r2SCAN+rVV10 gives chromium(III) oxychloride (CrOCl) (I4/m) a largest atomic moment of 2.36 μB, a magnetisation of 0.78 T and a lead of parallel spins over the best other order of 5.8 meV per magnetic atom.

r2SCAN+U gives Fe1 O9 V3 (C2/c) a largest atomic moment of 4.01 μB, a magnetisation of 0.00 T and a lead of parallel spins over the best other order of -10 meV per magnetic atom.

DFT (r2SCAN) gives Cu1 Mn1 Pd2 (Fm-3m) a largest atomic moment of 4.12 μB, a magnetisation of 0.96 T, a size of the spin polarisation at Fermi level of 10 % and a lead of parallel spins over the best other order of 7 meV per magnetic atom.

r2SCAN+U+rVV10 gives strontium molybdate(IV) (SrMoO3) (P21/m) a largest atomic moment of 1.03 μB, a magnetisation of 0.00 T and a lead of parallel spins over the best other order of -105 meV per magnetic atom.

r2SCAN+rVV10 predicts that GdWO4Br (P-1) (remark: the magnetic order is undecided) has a largest atomic moment of 6.87 μB, a magnetisation of 0.00 T and a lead of parallel spins over the best other order of 0.0 meV per magnetic atom.

r2SCAN+U predicts that F7 Ni1 Sr2 (C2/m) has a largest atomic moment of 0.91 μB, a magnetisation of 0.00 T and a lead of parallel spins over the best other order of -71.3 meV per magnetic atom.

DFT (r2SCAN) gives LiV2CrH6 (C2/m) a largest atomic moment of 1.61 μB, a magnetisation of 0.00 T, a size of the spin polarisation at Fermi level of 0.0 % and a lead of parallel spins over the best other order of -184.8 meV per magnetic atom.

r2SCAN+rVV10 gives NaMnO2 (Pmmn) a largest atomic moment of 3.21 μB, a magnetisation of 0.00 T and a lead of parallel spins over the best other order of -71 meV per magnetic atom. Experimentally, NaMnO2 (C2/m) has an ordered moment of 2.92 μB (for Mn, neutron powder diffraction).

DFT (r2SCAN) predicts that B4 Co1 Np1 (Pbam) (remark: the magnetic order is undecided) has a largest atomic moment of 2.93 μB, a magnetisation of 0.88 T and a size of the spin polarisation at Fermi level of 1 %.

r2SCAN+U+rVV10 predicts that Br6 Mn1 Ni1 Tl2 (P4/mbm) has a largest atomic moment of 4.49 μB, a magnetisation of 0.00 T and a lead of parallel spins over the best other order of -92.7 meV per magnetic atom.

r2SCAN+rVV10 predicts that Cu2UCl6 (P-62m) has a largest atomic moment of 1.94 μB, a magnetisation of 0.00 T and a lead of parallel spins over the best other order of -5 meV per magnetic atom.

DFT (r2SCAN) predicts that KAuSb (P63/mmc) has a largest atomic moment of 0.08 μB, a magnetisation of 0.03 T, a size of the spin polarisation at Fermi level of 35 % and a lead of parallel spins over the best other order of 6 meV per magnetic atom.

DFT (r2SCAN) predicts that Cr1 Mg1 O6 V2 (R3) has a largest atomic moment of 2.32 μB, a magnetisation of 0.00 T and a lead of parallel spins over the best other order of -14.7 meV per magnetic atom.

DFT (r2SCAN) gives copper(II) selenate (CuSeO4) (Cmcm) a largest atomic moment of 0.70 μB, a magnetisation of 0.00 T and a lead of parallel spins over the best other order of -11 meV per magnetic atom. As measured, CuSeO4 (Pnma) has an ordered moment of 0.9 μB (for Cu, give or take 0.1, at 7.2 K, by neutron diffraction, on a powder).

r2SCAN+U predicts that MnAsO2F (Pmn21) has a largest atomic moment of 4.13 μB, a magnetisation of 0.00 T and a lead of parallel spins over the best other order of -15.2 meV per magnetic atom.

r2SCAN+U+rVV10 gives iron tetrafluoride (FeF4) (P42/mnm) a largest atomic moment of 3.18 μB, a magnetisation of 0.00 T and a lead of parallel spins over the best other order of -111 meV per magnetic atom.